According to r²SCAN+D3(BJ)-ATM, monoclinic Ba2Al2O5 (space group #12) has a formation energy from the elements of -3.1 eV atom⁻¹.

At the r2SCAN level, BaCaSe2 (space group P63/mmc) (on the lattice of BaCaS2) (remark: without LO-TO splitting) shows a highest-frequency Γ mode without LO–TO splitting of 274 1/cm.

At the r²SCAN-L level, cubic IrRhZnSn (space group #216) (using the IrRhZnGa cell parameters) shows a calculated Eg of 0.0 eV.

According to PET-OMAD-S (machine-learned potential), tetragonal Ti2ZnSb3 (space group #115) has a Voigt–Reuss–Hill shear modulus of 57.36 GPa, a Hill Young's modulus EH of 143.9 GPa, a second-order elastic constant C11 of 149.1 GPa, a second-order elastic constant C12 of 81.54 GPa, a second-order elastic constant C13 of 60.11 GPa and a second-order elastic constant C33 of 175.4 GPa.

According to HSE06, rhombohedral InGa4P5 (space group #160) has a formation energy from the elements of -0.5 eV atom⁻¹.

According to HISS, CaMnF6 (space group R-3) (+1% biaxial strain in the (0001) plane) has a max. atomic spin moment ms of 2.653 μ_B.

At the HSE06+BSE level, tetragonal MgAl2Se4 (space group #121) shows a BSE refractive index at 589 nm of 2.555.

According to PBEsol, monoclinic Na2YBiTe3Se (space group #6) has a bulk modulus B0 of 32 GPa.

According to PBEsol, cubic HfRuRhGa (space group #216) (+3% biaxial strain parallel to (001)) has a D(E) averaged from about 0.2 eV below to about 0.2 eV above EF of 0.139 states/eV per atom, a strain-induced change in total energy of 30.16 meV atom⁻¹ and a mean in-plane stress (negative in compression) of 10.48 GPa.

At the LDA level, orthorhombic Zn2Hg2SSe2Te (space group #25) shows a calculated Eg of 0.0 eV.

At the WC level, CuAgB2S2Se2 (space group C2) shows a calculated Eg of 1.6 eV.

At the LDA level, orthorhombic ScVO2Br2 (space group #25) (remark: doubtful: it includes the strain energy of another functional's geometry) shows a ΔE_mix vs. Pmmn ScOBr and Pmmn VOBr of 24.07 meV atom⁻¹.

At the PBEsol level, GaAl2BN4 (space group I-42m) (at 6 GPa) shows a V/N of 9 Å3/atom.

At the HISS+SOC level, tetragonal Nb2Al3 (space group #83) (using the Zr2Al3 cell parameters) shows a calculated Eg of 0.0 eV.

At the r2SCAN level, hexagonal HfTiNi6 (space group #187) (remark: doubtful) shows an electron-phonon resistivity at 300 K of 22 μΩ cm.

According to LDA, MgYAlPb2 (space group P3m1) has a D(E) averaged from about 0.2 eV below to about 0.2 eV above EF of 0.204 states/eV per atom, a Voigt–Reuss–Hill shear modulus of 27.71 GPa, a Hill Young's modulus EH of 71.45 GPa, a second-order elastic constant C11 of 94.64 GPa, a second-order elastic constant C12 of 40.00 GPa and a second-order elastic constant C13 of 37.19 GPa.

According to MN15-L, L12 NiPt3 (space group #221) has a calculated Eg of 0.0 eV.

At the r2SCAN level, triclinic KVOBr3Cl (space group #1) (+0.75% biaxial strain parallel to (001)) shows a V/N of 27 Å3/atom.

According to PBEsol+DMFT, tetragonal Ba2NbO4 (space group #139) has a largest screened d-shell local moment in the paramagnetic phase of 0.376 μ_B, a largest instantaneous d-shell moment m_inst of 1.485 μ_B and a quasiparticle mass renormalisation of 1.391.

According to CHGNet 0.3.0+D3(BJ) (machine-learned potential), Sr2AsI (space group R-3m) (+3% uniaxial strain along [1-100]) has a strain-induced change in total energy of 1.701 meV atom⁻¹ and a uniaxial stress σ (positive in tension) of 0.533 GPa.

According to PBEsol, cubic Ca6GeO8 (space group #225) has a static relative permittivity of 13.

At the r2SCAN level, chalcopyrite silver aluminum sulfide (remark: without LO-TO splitting) shows a highest-frequency Γ mode without LO–TO splitting of 443 1/cm.

At the DD-r²SCANH level, orthorhombic Sc5Ga3N8 (space group #71) (using the Sc5Al3N8 cell parameters) shows a calculated smallest valence-to-conduction band gap at the same k-point of 1.767 eV.

According to r²SCAN+rVV10, h-BN (space group P63/mmc) (-0.75% uniaxial strain along [1-100]) (remark: without LO-TO splitting) has a highest-frequency Γ mode without LO–TO splitting of 1393 1/cm. When unstrained BN (hexagonal, P63/mmc) is measured, the highest zone-centre phonon is 1370 cm⁻¹ (Lorentz oscillator parameters from literature infrared data).